Within HSE06, Cu1 Ru1 Zr4 [Cmmm, no. 65] ((100) plane strained biaxially by -0.5%) is found to have a calculated band gap of 0.00 eV.

C1 N5 V2 W4 [P3m1, no. 156] was studied in r²SCAN, where its ΔEf equals -0.46 eV per atom.

TaNb3B4 [Cm] was studied in SCAN, where its electronic DOS in a window of about ±0.4 eV centered on the Fermi energy equals 0.225 states/eV per atom.

Within DD-RSH-CAM, 2H β-GaSe (+2% equibiaxial strain in (10-10), other strain components zero) is found to have a calculated direct gap Eg,dir of 2.269 eV. In the lab, unstrained GaSe (P63/mmc) shows a smallest direct gap of 1.97 eV (powder, diffuse reflectance).

Within GGA-PBEsol, Sc2GeTe [R-3m] is found to have a mean atomic volume of 22.4 Å³/atom.

Within PET-OMat-S (machine-learned potential), Ca3S2Te [P-3m1] is found to have a modulus of rigidity (Hill average) of 31.95 GPa, a modulus of elasticity (Hill average) of 78.81 GPa, a C11 of 88.40 GPa, a C12 of 27.07 GPa, a C13 of 31.89 GPa and a C33 of 84.93 GPa.

1T-TiSe2 [P-3m1, no. 164] (-1.2% uniaxial deformation along [1-100]) was studied in r2SCAN+D3(BJ), where its unit cell dimension a equals 3.505 Å, its c equals 6.058 Å, its D_calc equals 5.263 g cm⁻³, its average nearest-neighbor distance ⟨dNN⟩ equals 2.535 Å, its shortest Ti–neighbor distance in the first coordination shell equals 2.535 Å and its distance from Ti to its farthest first-shell neighbor equals 2.545 Å. In experiments on unstrained TiSe2 (CdI2 type, P-3m1), a = 3.548, c = 5.998 Å. In experiments on unstrained TiSe2 (hexagonal, P-3m1), the density is 5.26 g/cm³.

Within PET-OMAD-S (machine-learned potential), Br2 Cl1 In1 Sr1 [P2_1/m, no. 11] is found to have a ΔEf of -1.70 eV per atom.

Sc1 Sn1 [Cmcm, no. 63] was studied in r²SCAN, where its mean atomic volume equals 23.7 Å³/atom.

Within GGA-PBEsol, Cd3 Mg1 Se1 Te3 [Pmm2, no. 25] (+2% [010] uniaxial strain, lateral dimensions fixed) (remark: doubtful) is found to have a mean high-frequency relative permittivity of 7.857 and a mean long-wavelength refractive index of 2.803.

Within PET-OMat-S (machine-learned potential), Li1 P1 Zn1 [P6_3mc, no. 186] is found to have a modulus of rigidity (Hill average) of 41.04 GPa, a modulus of elasticity (Hill average) of 99.36 GPa, a C11 of 123.5 GPa, a C12 of 51.04 GPa, a C13 of 16.04 GPa and a C33 of 108.8 GPa.

Au1 Pd2 Sr1 [R-3m, no. 166] was studied in GGA-PBEsol, where its calculated band gap equals 0.00 eV.

Au1 Ca1 Cu1 La1 [F-43m, no. 216] was studied in MACE-MPA-0 (machine-learned potential), where its lowest zone-centre optic mode frequency (negative when imaginary) equals 50.84 cm⁻¹.

Al1 Na1 Se2 [C2, no. 5] (+1.2% uniaxial deformation along [010]) was studied in HSE06, where its calculated direct gap Eg,dir equals 3.771 eV.

Within GGA-PBEsol, Ti3Zr [P-6m2] is found to have a resistivity–mean free path product in the basal plane of 13.35 10⁻¹⁶ Ω m² and a product of resistivity and electron mean free path along the c direction of 21.38 10⁻¹⁶ Ω m².

Lu2ZrRh [P4/mmm] was studied in r²SCAN, where its calculated band gap equals 0.00 eV.

Within r²SCAN, Be2 P3 Sb1 Sn2 [C2, no. 5] is found to have a directionally averaged hole effective mass (harmonic mean) of 0.181 m_e.

HfSSe [P3m1] (at 4 GPa) was studied in r2SCAN+D3(BJ), where its relative volume change equals -8.628 %.

Within r²SCAN, Al1 Ga3 In1 P5 [Cm, no. 8] (remark: doubtful) is found to have a CBM effective mass of 0.38 m_e.

Within WC, Au2 S3 Sc2 Se1 [Cm, no. 8] (remark: doubtful: it includes the strain energy of another functional's geometry) is found to have a ΔEf of -1.03 eV per atom.

Ba1 Ni1 Zn1 [P-6m2, no. 187] was studied in r²SCAN, where its phonon-limited basal-plane resistivity at room temperature equals 20.34 μΩ·cm, its phonon-induced electrical resistivity in the c direction at room temperature equals 31.72 μΩ·cm, its electron-phonon coupling strength λ equals 0.255 and its 300 K electron mean free path equals 9.973 nm.

O1 P2 Zr2 [C2/m, no. 12] was studied in MS0 (remark: doubtful: it includes the strain energy of another functional's geometry), where its ΔEf equals -1.76 eV per atom.

Hf1 Ti3 Zn2 [P-3m1, no. 164] was studied in HSE06 (remark: doubtful), where its net spin moment equals 0.66 μB per atom.

Cr1 Ir3 Mn3 V1 [P-6m2, no. 187] was studied in LDA, where its electronic DOS in a window of about ±0.2 eV centered on the Fermi energy equals 1.301 states/eV per atom.

Within non-SCC DFTB (tight binding), Si5C3 [R3m] (-2% uniaxial strain along [0001]) (remark: doubtful: it relaxed to a cell whose proportions differ from the given one's by over 8%; without LO-TO splitting) is found to have a highest-frequency Γ mode without LO–TO splitting of 1072 cm⁻¹.

Within GGA-PBEsol, Cu1 O4 V2 [Fd-3m, no. 227] (remark: not the ground state) is found to have a net spin moment of 0.36 μB per atom.

Mg2 Pd1 Ti2 [I4/mmm, no. 139] was studied in r²SCAN, where its D_calc equals 4.604 g cm⁻³, its average nearest-neighbor distance ⟨dNN⟩ equals 2.804 Å, its unit cell dimension a equals 2.878 Å, its c equals 21.84 Å and its mean distance between the titanium site and the 13 closest atoms equals 2.974 Å.

As1 Y1 Zn1 [P-6m2, no. 187] was studied in optB88-vdW, where its mean atomic volume equals 20.5 Å³/atom.

GdNiO3 [R-3c] was studied in GGA-PBEsol, where its bulk elastic modulus equals 202 GPa.

Within r²SCAN, As4 Ga3 In2 N1 [R3m, no. 160] (+3% equibiaxial strain in (0001), other strain components zero) (remark: without LO-TO splitting) is found to have a highest-frequency Γ mode without LO–TO splitting of 570 cm⁻¹.

Within GGA-PBEsol, As1 Cs1 K1 Li4 P1 [Pmm2, no. 25] (remark: doubtful) is found to have a static dielectric constant of 13.1.

WZ InAs ((0001) plane strained biaxially by -3%) was studied in GGA-PBEsol, where its mean atomic volume equals 27.1 Å³/atom. Experiment gives unstrained InAs (F-43m) a volume of 27.79 Å³/atom (diffraction).